DFT results

Hf2Ta3V2C7 (R3m, #160) by PBEsol -> formation energy per atom -0.7 eV/atom
delta′-Ti2N (I41/amd) by PET-MAD-S 1.6 (machine-learned potential) -> formation energy per atom -1.5 eV/atom [experimental value: Ti2N (P42/mnm): formation enthalpy -397.4 kJ/mol (handbook value quoted as experimental)]
Mn4Pd7Ge6 (Im-3m, #229) by PBE -> formation energy per atom -0.3 eV/atom
HfNb2C2Si (P3m1) by PBE -> formation energy per atom -0.6 eV/atom
Ni3ZnSi (Pm-3m, #221) by rSCAN (remark: doubtful: it includes the strain energy of another functional's geometry) -> formation energy per atom 0.4 eV/atom
Hg7S2Se5 (R3m, #160) by r2SCAN+D4 (remark: doubtful: it includes the strain energy of another functional's geometry) -> formation energy per atom -0.2 eV/atom
Al2B2N3P (Pmm2, #25) by PBE (remark: doubtful: it includes the strain energy of another functional's geometry) -> formation energy per atom -0.2 eV/atom
Hf2ZrMoO8 (Pmm2, #25) by PBEsol (remark: doubtful: it includes the strain energy of another functional's geometry) -> formation energy per atom -3.1 eV/atom
BaMn7O12 (Im-3, #204) by PBE+U -> formation energy per atom -2.1 eV/atom
RuCoPtSi6 (Cmcm, #63) by PBEsol (remark: doubtful: it includes the strain energy of another functional's geometry) -> formation energy per atom -0.5 eV/atom
AlTaO4 (P-4m2, #115) by PBE (remark: doubtful: it includes the strain energy of another functional's geometry) -> formation energy per atom -2.7 eV/atom
ordered Mg0.25Zn0.75O (P3m1, #156) by BLYP (remark: doubtful: it includes the strain energy of another functional's geometry) -> formation energy per atom -2.1 eV/atom
Ge2GaSb3Se8 (C222, #21) by PET-OMat-S (machine-learned potential) -> formation energy per atom -0.2 eV/atom
Ba2CoTl2O6 (Cm, #8) by PBE+U -> formation energy per atom -1.9 eV/atom
SrTiO2Se (Pmm2, #25) by PBE -> formation energy per atom -2.4 eV/atom
ordered InSe0.5S0.5 (P-6m2, #187) by r2SCAN (remark: doubtful: it includes the strain energy of another functional's geometry) -> formation energy per atom -0.7 eV/atom
IrCuAl4 (I422) by r2SCAN (remark: doubtful: it includes the strain energy of another functional's geometry) -> formation energy per atom -0.4 eV/atom
BVCSi (R3m, #160) by LDA -> formation energy per atom 0.0 eV/atom
LuGe2TaO6 (P4/mmm, #123) by PBEsol -> formation energy per atom -1.9 eV/atom
BAs (P63/mmc) by PBE -> formation energy per atom 1.0 eV/atom
ordered In1.5Al0.5O3 (R32, #155) by LDA (remark: doubtful: it includes the strain energy of another functional's geometry) -> formation energy per atom -2.2 eV/atom
ordered Sn2.5Ge0.5C2 (R3m, #160) by MACE-MPA-0 (machine-learned potential) (remark: doubtful: it includes the strain energy of another functional's geometry) -> formation energy per atom 0.7 eV/atom
ordered GaP0.25As0.25Sb0.5 (I-4, #82) by WC -> formation energy per atom -0.2 eV/atom
SrF2 (Pnma, #62) by SevenNet-0 (machine-learned potential) -> formation energy per atom -3.9 eV/atom [experimental value: SrF2 (Fm-3m): formation enthalpy -1216.3 kJ/mol, or -4.202 eV/atom (298 K)]
Al5NP3As (Imm2) by r2SCAN+D3(BJ) -> formation energy per atom -0.7 eV/atom
ordered Cd0.75Zn0.25S0.75Se0.25 (R3m, #160) by PBEsol -> formation energy per atom -0.7 eV/atom
Nb2RuNiSi2 (R-3m, #166) by PBEsol -> formation energy per atom -0.2 eV/atom
InBNP (P3m1) by PBE+D3(BJ) -> formation energy per atom 0.4 eV/atom
ordered In0.5Al0.5As0.5P0.5 (Pmn2_1, #31) by PBEsol -> formation energy per atom -0.3 eV/atom
Ta3SnSe6 (P6_3/mcm, #193) by PBEsol -> formation energy per atom -0.8 eV/atom
Hf2W2AlC3 (P-3m1, #164) by r2SCAN -> formation energy per atom -0.4 eV/atom
TaWB4 (P-6m2, #187) by WC (remark: doubtful: it includes the strain energy of another functional's geometry) -> formation energy per atom -0.5 eV/atom